First-principles data

disodium oxide (Na2O) [Pn-3m], with the lattice vectors of Ag2O; PBE (remark: doubtful; without LO-TO splitting); top optical phonon: 543 cm⁻¹
In3GaSb2P2 [Cmm2], at 3 GPa; PET-OMAD-S (machine-learned potential) (remark: without LO-TO splitting); top optical phonon: 318 cm⁻¹
Mg4STe3 [P-4m2], -0.75% (001) biaxial strain; PET-OMat-S (machine-learned potential) (remark: without LO-TO splitting); top optical phonon: 310 cm⁻¹
Sb3N5 [Cmcm]; SevenNet-l3i5 (machine-learned potential) (remark: without LO-TO splitting); top optical phonon: 824 cm⁻¹
Mg2CdZn3S6 [P3m1]; MACE-MPA-0 (machine-learned potential) (remark: without LO-TO splitting); top optical phonon: 355 cm⁻¹
L12 ScIr3 [Pm-3m]; PBE (remark: without LO-TO splitting); top optical phonon: 253 cm⁻¹
GaAlSb2 [C2/m]; PBE (remark: without LO-TO splitting); top optical phonon: 247 cm⁻¹
SiGe3 [P-4m2], +1.2% (001) biaxial strain; PBE (remark: without LO-TO splitting); top optical phonon: 375 cm⁻¹
Cd3Pb3S5Se [P3m1]; MACE-MPA-0 (machine-learned potential) (remark: without LO-TO splitting); top optical phonon: 272 cm⁻¹
Al2NP [P3m1], under 5 GPa; LDA (remark: without LO-TO splitting); top optical phonon: 683 cm⁻¹
hexagonal barium chloride, uniaxial strain ε = -1% along [0001]; PBEsol (remark: without LO-TO splitting); top optical phonon: 221 cm⁻¹
HgZn2SeTe2 [P3m1], under 6 GPa; PBE (remark: without LO-TO splitting); top optical phonon: 226 cm⁻¹
Ca2O [R-3m]; PBE+D3(BJ) (remark: without LO-TO splitting); top optical phonon: 285 cm⁻¹
orthorhombic tridymite (SiO2) [C2221], +0.75% biaxial strain in the (001) plane; PBEsol (remark: without LO-TO splitting); top optical phonon: 1239 cm⁻¹ [experiment: unstrained SiO2 (P42/mnm): highest zone-centre phonon = 966.2 cm⁻¹ (Raman)]
Pt4Co2Ge3 [Amm2]; PET-OMat-S (machine-learned potential) (remark: without LO-TO splitting); top optical phonon: 259 cm⁻¹
HfTiTaN3 [P3m1]; SevenNet-l3i5 (machine-learned potential) (remark: without LO-TO splitting); top optical phonon: 499 cm⁻¹
B2 CoFe [Pm-3m]; PBE (remark: without LO-TO splitting); top optical phonon: 240 cm⁻¹
Ge7Si5 [C2]; PBEsol (remark: without LO-TO splitting); top optical phonon: 460 cm⁻¹
cesium tin(IV) bromide (Cs2SnBr6) [Fm-3m]; r²SCAN+SOC (remark: without LO-TO splitting); top optical phonon: 207 cm⁻¹ [experiment: highest zone-centre phonon = 222 cm⁻¹ (298 K, nu3 (t1u) mode)]
Cd2AuAg [Fm-3m]; PBEsol (remark: without LO-TO splitting); top optical phonon: 133 cm⁻¹
Al2LuScO6 [P-6m2]; SevenNet-l3i5 (machine-learned potential) (remark: without LO-TO splitting); top optical phonon: 801 cm⁻¹
GeSi7 [P-43m], -0.75% (001) biaxial strain; PBEsol (remark: without LO-TO splitting); top optical phonon: 504 cm⁻¹
silver nitrite (AgNO2) [Imm2], uniaxial strain ε = -1.2% along [100]; PET-MAD-S 1.6+D3(BJ) (machine-learned potential) (remark: without LO-TO splitting); top optical phonon: 1291 cm⁻¹
wurtzite HgTe [P63mc]; PBE+D3(BJ) (remark: without LO-TO splitting); top optical phonon: 136 cm⁻¹ [experiment: HgTe (zinc blende, F-43m): highest zone-centre phonon = 116 cm⁻¹ (film, 1.5 K, resonant Raman scattering)]
GaInB2N4 [Cm]; PBEsol (remark: without LO-TO splitting); top optical phonon: 965 cm⁻¹
hcp manganese metal [P6_3/mmc]; MACE-MPA-0 (machine-learned potential) (remark: without LO-TO splitting); top optical phonon: 135 cm⁻¹
Sc3AlN4 [Pmmm], +1.5% biaxial strain in the (100) plane; PBEsol (remark: without LO-TO splitting); top optical phonon: 670 cm⁻¹
NaGaS2 [I-42d]; PET-MAD-S 1.6 (machine-learned potential) (remark: without LO-TO splitting); top optical phonon: 371 cm⁻¹
FeRu [R-3m]; PET-OMat-S (machine-learned potential) (remark: not the ground state; without LO-TO splitting); top optical phonon: 207 cm⁻¹
rock-salt titanium mononitride; PBE (remark: without LO-TO splitting); top optical phonon: 508 cm⁻¹
Pt3TeSe5 [P31m]; rev-vdW-DF2 (remark: without LO-TO splitting); top optical phonon: 202 cm⁻¹
TiMoS5 [Pmn2_1]; PET-MAD-S 1.6 (machine-learned potential) (remark: doubtful: it relaxed to a cell whose proportions differ from the given one's by over 8%; without LO-TO splitting); top optical phonon: 566 cm⁻¹